DFT results

Calculations on GeO$_{2}$ (P4$_{2}$/nmc) with PBE+D3(BJ) yield a computed minimum direct energy gap of 2.226 eV. As measured, GeO2 (rutile, P42/mnm) has a band gap of 4.68 eV (10 K, optical absorption).

Calculations on Na$_{4}$SSe (P4/mmm) (-1% biaxial strain in the (001) plane) with PET-MAD-S 1.6 (machine-learned potential) yield an E(ε) − E(0) of 0.861 meV/atom and a ⟨σ$_{∥}$⟩ (tension positive) of -0.573 GPa.

Calculations on Ag4V3CoO8 (C2/m) with r²SCAN yield a magnetization M of 0.5 μB/atom.

Calculations on CdCuS2 (R3m) with GGA-PBEsol yield a density of electronic states g(E) within roughly 0.2 eV on either side of the Fermi level of 0.530 states/eV per atom.

With DFT-LDA, we obtain for lautite (CuAsS) (Pnma) (+1% biaxial strain in the (010) plane, other dimensions held) a density of electronic states g(E) within roughly 0.4 eV on either side of the Fermi level of 0.102 states/eV per atom, an E(ε) − E(0) of 2.220 meV/atom and a ⟨σ$_{∥}$⟩ (tension positive) of 1.923 GPa.

With vdW-DF-C09, we obtain for La$_{2}$CoSnO$_{6}$ (P4/mmm) (at 3 GPa) (remark: doubtful) a largest local spin magnetic moment μ$_{spin}$ of 0.512 Bohr magnetons.

With MACE-MPA-0 (machine-learned potential), we obtain for Si$_{2}$P$_{2}$O (Cmc2$_{1}$) (-2% biaxial strain in the (001) plane) a volume of 18 A^3/atom.

With PBE+D3, we obtain for CsKF$_{2}$ (P4/mmm) an E$_{form}$ of -2.9 eV/atom.

Calculations on Pt$_{3}$NiGeSi$_{3}$ (Pm) (+0.75% shear strain between [001] and [010]) with GGA-PBEsol yield a mean nearest-neighbour (NN) spacing of 2.377 Å, a minimum first-shell distance around Pt of 2.345 Å and a first-shell Pt bond distance (max.) of 2.947 Å.

With HSE, we obtain for epsilon-FeSi a computed minimum direct energy gap of 1.525 eV. As measured, FeSi (P213) has a smallest direct gap of 0.07 eV (cubic FeSi (B20), single crystal, 7 K, spectroscopic ellipsometry).

With GGA-PBE, we obtain for LaMnC$_{2}$ (P4$_{1}$) an a of 3.928 Å and a cell length c of 14.84 Å.

Calculations on CoNi$_{2}$Cu$_{3}$ (Cm) with GGA-PBEsol yield a volume of 11 A^3/atom.

With WC, we obtain for HoPtBi (P4$_{2}$/mmc) a spin polarisation in the vicinity of the Fermi level of -87.32 % and a largest local spin magnetic moment μ$_{spin}$ of 3.546 Bohr magnetons.

Calculations on 4H-SiC (P63mc) (+3% uniaxial strain along [0001]) with PBE+D3(BJ) yield a direction-averaged optical dielectric constant of 7.211, a direction-averaged n(0) of 2.685 and a birefringence Δn (n$_{e}$ − n$_{o}$) of 0.107. Experiment gives SiC (4-layer polytype, P63mc) a size of the birefringence of 0.0543 (doped, at 584 nm, interference fringes in a prism). Experiment gives unstrained SiC (4-layer polytype, P63mc) an electronic permittivity of 6.56 (in the basal plane, long-wavelength limit of Cauchy fit to measured indices). Experiment gives unstrained SiC (4H, P63mc) a refractive index of 2.7 (298 K).

With r²SCAN, we obtain for B1 CsBr (-1.5% biaxial strain in the (001) plane) (remark: without LO-TO splitting) a highest-frequency Γ mode without LO–TO splitting of 84 1/cm. In the lab, unstrained CsBr (Pm-3m) shows a highest zone-centre phonon of 76.39 cm⁻¹ (measured phonon dispersion).

Calculations on HfWAlC (P$\bar{6}$m2) (at 8 GPa) with GGA-PBEsol yield a volume of 14 A^3/atom.